1. Nb6Mg3O11 (space group P-3m1), Nb-site Ti (Ti_Nb), 1 in 12: SevenNet-l3i5+D3(BJ) (machine-learned potential) ΔE_sub -1.25 eV
2. ordered Ba0.5Ca0.5Mg2Au3 (space group I4/mmm): HSE06 ΔHf -0.55 eV/atom
3. NaIO3 (space group Pnma): PBEsol ΔHf -1.01 eV/atom; vs observed: formation enthalpy = -481.8 kJ/mol (298.15 K, National Bureau of Standards evaluation of thermochemical measurements)
4. LuBiO4 (space group C2/c), S substituting for O (3-fold site), 1 in 16: LDA (remark: doubtful: it includes the strain energy of another functional's geometry) ΔE_sub 3.52 eV
5. ordered Zr0.5Ti0.5Se2 (space group P2/m), Se-site Sn (Sn_Se) (next to 1 Ti and 2 Zr), 1 in 16: HSE06 (remark: doubtful: it includes the strain energy of another functional's geometry) ΔE_sub 3.02 eV
6. GaVHf (100) surface (space group P4/nmm), 3.7 Å film: PBEsol average DOS within approximately ±0.2 eV of the Fermi level 1.490 states/eV per atom
7. LaMnF5 (space group C2/c), Ca substituting for La, 1 in 4: DD-PBE0 (remark: not the ground state) calculated largest energy gap near the Fermi level 5.453 eV, calculated electronic gap between occupied and empty levels 1.213 eV, cell spin magnetic moment 19 Bohr magnetons, maximum spin magnetic moment on a single atom 4.302 Bohr magnetons
8. Sr2Zn4GeSi3 (space group P-4m2), In substituting for Si (4-fold site), 1 in 12: HSE06 ΔE_sub -0.14 eV
9. Nb2HfSe6 (space group C2/m), free-standing 2D crystal, 1 layer: r2SCAN+D3(BJ) average DOS within approximately ±0.2 eV of the Fermi level 0.558 states/eV per atom
10. AuAgRh2P4O16 (space group C2/m): BEEF-vdW (remark: doubtful: it includes the strain energy of another functional's geometry) ΔHf -1.39 eV/atom
11. Al4NP2As (space group Pmm2), neutral P vacancy (site 2 of 2), 32-atom cell, from the pure elements: PBEsol E_f 3.20 eV
12. MnCuSrTe3 (space group P2_1/m): r2SCAN total magnetic moment per atom 0.69 Bohr magnetons per atom
13. AlCu2Hf (10-10) surface (space group P6_3/mmc), 7.2 Å film: rev-vdW-DF2 (remark: doubtful: it includes the strain energy of another functional's geometry) surface energy γ 2.38 J/m2
14. Ga4Pt5Ba2 (space group Fmmm), Ga-site Cd (Cd_Ga), 1 in 12: rev-vdW-DF2 average DOS within approximately ±0.4 eV of the Fermi level 0.385 states/eV per atom
15. TlWOBr4 (space group C2/m), neutral Br monovacancy (V_Br) (site 1 of 2), 28-atom cell: BEEF-vdW average DOS within approximately ±0.4 eV of the Fermi level 0.594 states/eV per atom
16. InGa2Te3, neutral Te vacancy (site 6 of 6) in a sheet, 36-atom cell, from the pure elements: SevenNet-0+D3(BJ) (machine-learned potential) E_f 1.05 eV
17. La4As3N (space group Pm-3m): LAK (remark: doubtful: it includes the strain energy of another functional's geometry) ΔHf -1.45 eV/atom
18. Bi2RuTiO8 (space group Amm2): r2SCAN average nearest-neighbor distance around Ti (CN = 6) 1.951 Å
19. Al4Mo (100) surface (space group I4/m), 13.1 Å film: LDA calculated band gap Eg 0.00 eV
20. URuB4 (space group Cmmm), neutral U vacancy, 24-atom cell, from the pure elements: MACE-MPA-0 (machine-learned potential) E_f 4.51 eV
21. Ta2S5 (space group C2/c): PET-OMAD-S (machine-learned potential) mean atomic volume 20.4 Å³ per atom
22. PdLa3 (space group Cmcm): r2SCAN+SOC ΔHf -0.42 eV/atom
23. Al2Pt4LaMg (space group R-3m), neutral Pt self-interstitial (Pt_i), 32-atom cell, from the pure elements: PBEsol E_f 0.53 eV
24. ordered Hf0.5Zr0.5TaSe4, neutral Se monovacancy (V_Se) (next to 2 Hf and 1 Ta) in a sheet, 36-atom cell, from the pure elements: r2SCAN E_f 2.67 eV
25. cinnabar-type HgO, Hg-site Bi (Bi_Hg), 1 in 12: r2SCAN+rVV10 (remark: doubtful) ΔE_sub -0.76 eV
26. Mg4As3 (space group I-43d): MS0 average DOS within approximately ±0.4 eV of the Fermi level 0.486 states/eV per atom
27. BiIn2Ni2 (space group P3m1), Bi-site Pb (Pb_Bi), 1 in 6: r2SCAN+SOC (remark: doubtful: it includes the strain energy of another functional's geometry) ΔE_sub -0.27 eV
28. ZrHfO3 (space group C2/m): PBEsol ΔHf -3.04 eV/atom
29. AlGa2As3 (010) surface (space group Cc), 3.5 Å film: r2SCAN E_vac − E_VBM 5.66 eV
30. AlAg2BO4 (space group I-4), Al-site In (In_Al), 1 in 4: HSE06 calculated largest energy gap near the Fermi level 2.028 eV, calculated electronic gap between occupied and empty levels 2.028 eV
31. TaVCSe2, Se-site Br (Br_Se) (next to 3 Ta) in a sheet, 25% Br: SCAN (remark: doubtful) E_vac − EF 4.22 eV
32. cotunnite (PbCl2) (space group Pnma): HSE06 calculated smallest direct gap 4.069 eV; vs observed: band gap = 4.86 eV (orthorhombic, 5 K, from n=1 and n=2 excitons, assumed hydrogenic, exciton series)